Formula & Space group & System & Theory & Remark & Result & expt. \\
\hline
InGaSeTe & R3m & freestanding sheet, 1 ML & MACE-MPA-0+D3(BJ) (machine-learned potential) & - & cleavage energy 0.4 J/m² & - \\
Sc2CSe & R-3m & (11-20) surface, 7.0 Å film & CHGNet 0.3.0 (machine-learned potential) & - & surface energy 1.1 J/m² & - \\
ordered ZnS0.75Te0.25 (11-20) & P3m1 & thickness t = 9.8 Å & r2SCAN & doubtful: it includes the strain energy of another functional's geometry & surface energy 0.3 J/m² & - \\
CdCl2 & R-3m & freestanding sheet, 1 ML & r²SCAN+D3(BJ) & - & mean distance to the nearest neighbour 2.645 Å; height between the outermost atoms 2.906 Å; lattice constant a 3.828 Å & - \\
diamond cubic Si & - & - & CHGNet 0.3.0 (machine-learned potential) & - & volume 20 Å³ per atom & volume = 20.02 Å³/atom (298 K, diffraction) \\
HfWC (11-20) & P3m1 & thickness t = 6.2 Å & PBEsol & - & density of states within about 0.2 eV of the Fermi level 0.685 states/eV per atom & - \\
Pd3Pt2NiSiGe2 & Pm & - & LDA & doubtful: it includes the strain energy of another functional's geometry & formation energy -0.6 eV per atom & - \\
La2LuScO6 & Pm & - & PBEsol & - & formation energy -3.5 eV per atom & - \\
Mo2SbS2 & P21/m & - & PBE & - & volume 19 Å³ per atom & volume = 18.68 Å³/atom (diffraction) \\
ordered W0.5Mo0.5Se2 & Pmma & freestanding sheet, 3-layer stack & PET-OMat-S+D3(BJ) (machine-learned potential) & - & cleavage energy 0.6 J/m² & - \\
Ga6Te2SeS3 & - & sheet & HSE06 & doubtful: the run may have ended in a false, metastable or unconverged electronic or spin state & ionization energy 6.2 eV & - \\
Cs2SnBrCl2I3 & Cm & - & PET-OMAD-S (machine-learned potential) & - & highest zone-centre vibration of the computed cell 265.4 cm⁻¹; energy of mixing from Cs2SnCl3I3 and Cs2SnBr3I3 in the Fmm2 structure -0.030 meV/atom & - \\
MnFe & Pm-3m & - & rSCAN & - & magnetic moment 1.7 μB per atom & - \\
YScAlN3 & P3m1 & O(N) (next to 3 Sc and 3 Y), sublattice concentration 1/12 & PBEsol & - & calculated widest gap near the Fermi level 0.294 eV; calculated gap between filled and empty levels 0.000 eV & - \\
β-GaAlO3 (001) & C2/m & thickness t = 11.2 Å & PBE & - & calculated smallest direct gap 1.492 eV & GaAlO3 (alloy, R-3c): band gap = 6.45 eV (film, XPS energy-loss onset) \\
ordered Ta0.5Nb0.5C (11-20) & P-6m2 & thickness t = 3.7 Å & PET-OMat-S (machine-learned potential) & - & surface energy 1.9 J/m² & - \\
Cd2YBiO4Br2 & Pm & - & revPBE & - & formation energy -1.6 eV per atom & - \\
hexagonal ZnTe (11-20) & P63mc & thickness t = 6.5 Å & PBEsol & - & electron affinity 3.5 eV & ZnTe (cubic, F-43m): electron affinity = 3.5 eV \\
Sn2GeSeTe2 (11-20) & P3m1 & thickness t = 6.4 Å & TPSS & doubtful: it includes the strain energy of another functional's geometry & surface energy 0.3 J/m² & - \\
ZrSSe & P-3m1 & freestanding sheet, 1 ML & LDA & doubtful & ionization energy 5.9 eV & - \\
Na2MgSeS & I212121 & - & MACE-MPA-0 (machine-learned potential) & - & formation energy -1.1 eV per atom & - \\
Cd2GeSiO6 & R3 & - & LDA & doubtful & hole mass (harmonic mean over directions) 2.151 m_e & - \\
HfTaNbC3 & I4mm & neutral C vacancy (next to 1 Hf, 1 Nb and 4 Ta), 30-atom cell & PBE & - & density of states within about 0.4 eV of the Fermi level 0.312 states/eV per atom & - \\
AgIn (11-20) & P-6m2 & thickness t = 11.1 Å & PBEsol & - & work function 4.1 eV & - \\
CoSi2 & - & thin (111)-oriented layer, with a thickness of about 9 Å & r2SCAN & - & density of states within about 0.2 eV of the Fermi level 0.628 states/eV per atom & - \\
orthorhombic GeS & - & freestanding sheet, 3-layer stack & PBE0@PBE & - & calculated smallest direct gap 2.694 eV & bulk GeS (Pnma): smallest direct gap = 1.59 eV (single crystal, 295 K, photoreflectance) \\
Mg2Sn2As3 & R3m & - & LDA & doubtful: it includes the strain energy of another functional's geometry & formation energy -0.2 eV per atom & - \\
CaGe2 (11-20) & P-3m1 & thickness t = 18.3 Å & PBE & - & surface energy 0.6 J/m² & - \\
In2Ga2AlAs5 (11-20) & R3m & thickness t = 4.2 Å & r2SCAN & - & electron affinity 3.6 eV & - \\
NiWO4 (001) & P2/c & thickness t = 7.3 Å & LDA & - & work function 6.2 eV & - \\
ordered AlAs0.8Sb0.2 & I-4m2 & - & MACE-MPA-0 (machine-learned potential) & - & shear modulus (Hill average) 31.59 GPa; Young's modulus (Hill average) 82.99 GPa; elastic constant C11 122.8 GPa; elastic constant C12 35.90 GPa; elastic constant C13 61.93 GPa; elastic constant C33 103.3 GPa & - \\
IrPt (100) & C2/m & thickness t = 18.0 Å & PBE & - & density of states within about 0.2 eV of the Fermi level 1.381 states/eV per atom & - \\